First-principles data

## orthorhombic Na3SbAs2Cl2 (Fmm2, orthorhombic), at 4.5 GPa
DFT (PBEsol) results
unit cell dimension a: 8.918 Å
length of lattice vector b: 11.35 Å
cell length c: 6.553 Å
calculated density: 4.119 g/cm³
mean nearest-neighbor separation: 2.756 Å
minimum first-shell distance around Na: 2.761 Å

## ScIn2YN4 (P3m1), -3% biaxial strain in the (11-20) plane
r2SCAN meta-GGA results
unit cell dimension a: 3.604 Å
cell length c: 10.63 Å
calculated density: 5.647 g/cm³
mean nearest-neighbor separation: 2.135 Å
minimum first-shell distance around In: 2.166 Å
d_max from In to its first coordination shell: 2.202 Å

## orthorhombic NaLiFe2F6 (Amm2, orthorhombic)
DFT (PBEsol) results
unit cell dimension a: 7.431 Å
length of lattice vector b: 2.822 Å
cell length c: 10.18 Å
calculated density: 3.978 g/cm³
mean nearest-neighbor separation: 2.070 Å
minimum first-shell distance around Fe: 2.045 Å

## tetragonal Sr2CoSn2O7 (P-421m, tetragonal)
PBE+U results
unit cell dimension a: 8.500 Å
cell length c: 5.705 Å

## trigonal In5Ga3Se8 (P3m1, trigonal)
r²SCAN+D3(BJ) results
unit cell dimension a: 3.916 Å
cell length c: 33.23 Å
calculated density: 5.324 g/cm³
mean nearest-neighbor separation: 2.578 Å
minimum first-shell distance around Ga: 2.511 Å
d_max from Ga to its first coordination shell: 2.614 Å

## trigonal TiSnSi2O8 (P3, trigonal), at 4.5 GPa
DFT (PBEsol) results
unit cell dimension a: 4.984 Å
cell length c: 9.411 Å
calculated density: 2.876 g/cm³
mean nearest-neighbor separation: 1.692 Å
minimum first-shell distance around O: 1.600 Å
d_max from O to its first coordination shell: 1.929 Å

## orthorhombic RbMgCoF6 (Imma, orthorhombic)
PBE+U results
unit cell dimension a: 7.262 Å
length of lattice vector b: 7.375 Å
cell length c: 10.26 Å

## tetragonal Fe2Co3Ni3 (P4mm, tetragonal)
DFT (PBEsol) results
unit cell dimension a: 3.486 Å
cell length c: 6.951 Å
calculated density: 9.133 g/cm³
mean nearest-neighbor separation: 2.451 Å
minimum first-shell distance around Fe: 2.439 Å
d_max from Fe to its first coordination shell: 2.483 Å

## La3TiAl2O9 (Cmmm), +0.8% biaxial strain in the (001) plane
r2SCAN meta-GGA results
unit cell dimension a: 5.452 Å
length of lattice vector b: 16.40 Å
cell length c: 3.836 Å
calculated density: 6.415 g/cm³
mean nearest-neighbor separation: 2.048 Å
minimum first-shell distance around Ti: 1.918 Å

## tetragonal SrTiO3 (P4mm, tetragonal), at 6 GPa
DFT (PBEsol) results
unit cell dimension a: 3.857 Å
cell length c: 3.856 Å
calculated density: 5.312 g/cm³
mean nearest-neighbor separation: 2.086 Å
d_max from Ti to its first coordination shell: 1.932 Å
volume strain εV: -3.123 %
measured: SrTiO3 (Pm-3m) at ambient pressure: density 5.13 g/cm³ (specific gravity)

## hexagonal Ni4MgSi (P-6m2, hexagonal), at 10 GPa
DFT (PBEsol) results
unit cell dimension a: 3.920 Å
cell length c: 4.828 Å
calculated density: 7.422 g/cm³
mean nearest-neighbor separation: 2.294 Å
mean Si-site bond distance (CN = 11): 2.448 Å

## 2H-WS2, -2.25% uniaxial strain parallel to [11-20]
r²SCAN+D3(BJ) results
unit cell dimension a: 3.161 Å
cell length c: 12.45 Å
calculated density: 7.751 g/cm³
mean nearest-neighbor separation: 2.392 Å
minimum first-shell distance around S: 2.392 Å
d_max from S to its first coordination shell: 2.411 Å
measured: unstrained WS2 (tungstenite, P63/mmc): a = 3.154, c = 12.362 Å; unstrained WS2 (tungstenite, hexagonal, P63/mmc): density 7.5 g/cm³ (283 K)

## monoclinic TaW3Se5Te3 (Pm, monoclinic)
PBE+D3(BJ) results
unit cell dimension a: 5.880 Å
length of lattice vector b: 3.397 Å
cell length c: 13.14 Å
calculated density: 9.555 g/cm³
mean nearest-neighbor separation: 2.592 Å
angle β between the conventional lattice vectors a and c: 90.14 deg

## Ag3Cd (Pnnm)
DFT (PBEsol) results
unit cell dimension a: 4.981 Å
length of lattice vector b: 9.466 Å
cell length c: 2.942 Å
calculated density: 10.44 g/cm³
mean nearest-neighbor separation: 2.890 Å
minimum first-shell distance around Ag: 2.889 Å

## orthorhombic Al2AsPO8 (P222, orthorhombic), -0.8% (100) biaxial strain
PBE+D3(BJ) results
unit cell dimension a: 4.804 Å
length of lattice vector b: 5.012 Å
cell length c: 7.181 Å
calculated density: 2.765 g/cm³
mean nearest-neighbor separation: 1.682 Å
minimum first-shell distance around P: 1.571 Å

## delta′-Ti2N (I41/amd, tetragonal), -1.5% (001) biaxial strain
DFT (PBE) results
unit cell dimension a: 4.086 Å
cell length c: 8.951 Å
calculated density: 4.877 g/cm³
mean nearest-neighbor separation: 2.051 Å
minimum first-shell distance around N: 2.051 Å
d_max from N to its first coordination shell: 2.064 Å
measured: unstrained Ti2N (P42/mnm): density 4.91 g/cm³ (X-ray density); unstrained Ti2N (tetragonal ordered, I41/amd): a = 4.226, c = 8.452 Å (annealed at 800 K)

## monoclinic Fe8Co5Ni3 (P2/m, monoclinic), -0.8% (001) biaxial strain
DFT (PBE) results
unit cell dimension a: 6.079 Å
length of lattice vector b: 3.044 Å
cell length c: 9.931 Å
calculated density: 8.348 g/cm³
mean nearest-neighbor separation: 2.449 Å
minimum first-shell distance around Co: 2.433 Å

## monoclinic HfTi3O8 (P2/m, monoclinic), +1.2% (001) biaxial strain
DFT (PBE) results
unit cell dimension a: 4.748 Å
length of lattice vector b: 3.085 Å
cell length c: 9.257 Å
calculated density: 5.513 g/cm³
mean nearest-neighbor separation: 1.994 Å
minimum first-shell distance around Ti: 1.987 Å

## tetragonal Ti2CO2 (I-4m2, tetragonal), at 9 GPa
DFT (PBEsol) results
unit cell dimension a: 3.234 Å
cell length c: 10.73 Å
calculated density: 4.136 g/cm³
mean nearest-neighbor separation: 1.862 Å
minimum first-shell distance around C: 2.010 Å
d_max from C to its first coordination shell: 2.010 Å

## L12 FePt3 (Pm-3m)
DFT (PBEsol) results
remark: not the ground state
unit cell dimension a: 3.855 Å
calculated density: 18.58 g/cm³
mean nearest-neighbor separation: 2.726 Å
measured: a = 3.88 Å (L1_2), density 18.41 g/cm³ (isoferroplatinum, calculated from X-ray cell)

## monoclinic Sn3Ge (C2/m, monoclinic)
DFT (PBEsol) results
unit cell dimension a: 11.38 Å
length of lattice vector b: 11.20 Å
cell length c: 3.114 Å
calculated density: 7.175 g/cm³
mean nearest-neighbor separation: 2.805 Å
angle β between the conventional lattice vectors a and c: 90.08 deg

## orthorhombic GaAlP2 (Pmc21, orthorhombic), +1.2% uniaxial strain parallel to [001]
DFT (PBEsol) results
unit cell dimension a: 3.841 Å
length of lattice vector b: 6.645 Å
cell length c: 6.408 Å
calculated density: 3.221 g/cm³
mean nearest-neighbor separation: 2.361 Å
minimum first-shell distance around P: 2.358 Å

## trigonal ZnAl2SiO6 (P-3m1, trigonal), at 1.5 GPa
PBE+D3(BJ) results
unit cell dimension a: 2.906 Å
cell length c: 13.78 Å
calculated density: 4.012 g/cm³
mean nearest-neighbor separation: 1.808 Å
minimum first-shell distance around Si: 1.880 Å
d_max from Si to its first coordination shell: 1.880 Å

## TiN, at 12 GPa
DFT (PBEsol) results
unit cell dimension a: 4.153 Å
calculated density: 5.737 g/cm³
mean nearest-neighbor separation: 2.077 Å
minimum first-shell distance around N: 2.077 Å
d_max from N to its first coordination shell: 2.077 Å
volume strain εV: -3.627 %
measured: TiN (Fm-3m) at ambient pressure: a = 4.235 Å (powder X-ray diffraction); TiN (cubic, Fm-3m) at ambient pressure: density 5.44 g/cm³ (theoretical density)